orthorhombic zirconium monogermanide [Cmcm, no. 63] by r²SCAN (remark: without LO-TO splitting) => highest zone-center phonon 250 cm-1
orthorhombic MoNb2Ta3 [Cmmm, no. 65] by PBEsol => density of states within about 0.4 eV of the Fermi level 1.151 states/eV per atom, shear modulus (Hill average) 55.40 GPa, Young's modulus (Hill average) 152.7 GPa, highest zone-centre vibration of the computed cell 218.2 cm⁻¹, energy of mixing from Nb5Mo and Ta5Mo in the Cmmm structure -17.26 meV/atom, Poisson's ratio (Hill average) 0.378
BaP4 [P21/c] by HSE06 => calculated smallest direct gap 0.989 eV
trigonal RhKTe2 [P-3m1, no. 164] by r²SCAN+D3(BJ)-ATM => lowest optical phonon at the zone centre (negative if imaginary) 96.99 cm⁻¹
monoclinic Sn3Si2Ge2C3 [Cm, no. 8] by r²SCAN => formation energy 0.5 eV/atom
YScO3 [P21/m] by PET-OMat-S (machine-learned potential) => mean lattice thermal conductivity at 300 K 4.704 W/(m K), mean lattice thermal conductivity at 300 K with a single isotope of each element 4.705 W/(m K) [lab value: YScO3 (cubic sesquioxide, Ia-3): thermal conductivity 4.1 W/(m K) (single crystal, undoped)]
MgLaNi2Ga2 [C2/m] by PBEsol+DMFT => largest lasting moment of a d shell in the paramagnet 0.056 μB, largest instantaneous moment of a d shell 0.967 μB, mass enhancement of the quasiparticles 1.149
monoclinic HfSc2MgN4 [P2/m, no. 10], +3% uniaxial strain along [100] by PET-OMAD-S (machine-learned potential) => energy relative to the unstrained cell 11.13 meV/atom, uniaxial stress, positive in tension 10.47 GPa
rhombohedral Ti2Nb2C3 [R3m, no. 160] by PET-OMAD-S (machine-learned potential) => volume 12 Å³/atom
orthorhombic Ga3Sc4N7 [Immm, no. 71] by PBEsol => hole mass (harmonic mean over directions) 0.501 m_e, shear modulus (Hill average) 114.0 GPa, Young's modulus (Hill average) 290.8 GPa, Poisson's ratio (Hill average) 0.275, longitudinal speed of sound in a polycrystal 8.152 km/s
Cu2AgZn [P4mm] by PET-MAD-S 1.6 (machine-learned potential) (remark: without LO-TO splitting) => highest zone-center phonon 210 cm-1
tetragonal PdGa6La [P4/mmm, no. 123] by r²SCAN => density 7.269 g/cm³, mean distance to the nearest neighbour 2.628 Å, lattice constant a 4.388 Å, mean distance from the Pd site to its 8 nearest neighbours 2.570 Å [lab value: a = 4.376, c = 7.923 Å (single crystal, single-crystal X-ray diffraction)]
trigonal Al2Fe3Ge [P-3m1, no. 164] by PBEsol => density of states within about 0.2 eV of the Fermi level 0.924 states/eV per atom, spin polarisation near the Fermi level -42.30 %, shear modulus (Hill average) 118.5 GPa, Young's modulus (Hill average) 298.1 GPa, elastic constant C11 381.8 GPa, elastic constant C12 128.8 GPa
monoclinic ordered CsAuZnTe1.5Se0.5 [Cm, no. 8] by r²SCAN => formation energy -0.8 eV/atom
tetragonal ordered CdSn0.5Si0.5As2 [I-4, no. 82] by PBEsol => bulk modulus 60 GPa
orthorhombic ordered Mg0.5Cd0.5Te [Pmc2_1, no. 26] by r²SCAN => volume 35 Å³/atom
monoclinic ordered Sr0.5Ba0.5O2 [C2/m, no. 12] by r²SCAN => mean distance from the Ba site to its 8 nearest neighbours 2.745 Å
Mg2SnGeO6 [R3] by PBEsol => longitudinal speed of sound in a polycrystal 7.255 km/s, transverse speed of sound in a polycrystal 4.072 km/s, elastic Debye temperature 615.6 K
corundum-type gallium(III) oxide, -3.6% biaxial strain in the (10-10) plane by PBEsol => static dielectric constant 14 [lab value: Ga2O3 (alpha, corundum, R-3c): static permittivity 18.01 (film, along c, 300 K, infrared ellipsometry with LST relation)]
hexagonal ordered SrAg4Zn0.5Hg0.5 [P-6m2, no. 187] by rMS-RPBEl => formation energy -0.2 eV/atom
LuPdSi [P63/mmc] by r²SCAN => formation energy -0.9 eV/atom
PtNi2Si4 [R-3m], at 6 GPa by GFN1-xTB (tight binding) => volume 14 Å³/atom
RuSn2 [I4/mcm] by PET-OMAD-S (machine-learned potential) => lowest optical phonon at the zone centre (negative if imaginary) 79.24 cm⁻¹
monoclinic BaAs3 [P2_1/c, no. 14] by HSE06 => density 5.165 g/cm³, mean distance to the nearest neighbour 2.672 Å, lattice constant a 6.746 Å, lattice constant b 8.096 Å, lattice constant c 8.822 Å, β of the conventional cell 104.9 °
trigonal Ag2CaTe2 [P-3m1, no. 164] by LDA (remark: without LO-TO splitting) => highest zone-center phonon 181 cm-1
tetragonal ordered Ba0.5Sr0.5La2ZnO5 [I422, no. 97] by r²SCAN => electron effective mass 0.91 m_e
Cu3Au-type Cu3Pd by WC => density of states within about 0.2 eV of the Fermi level 0.372 states/eV per atom
SbFeO3 [Pm] by r²SCAN (remark: not the ground state) => magnetic moment 1.0 μB/atom
tetragonal PtPd2V [P4/mmm, no. 123] by HISS => bulk modulus 192 GPa
CsLi2F3 [I4/mmm] by PBEsol => calculated band gap 7.2 eV
LaNiAl3 [I4mm] by SOGGA => calculated band gap 0.0 eV
Ca3As2P [P-62m] by LDA => density of states within about 0.4 eV of the Fermi level 0.132 states/eV per atom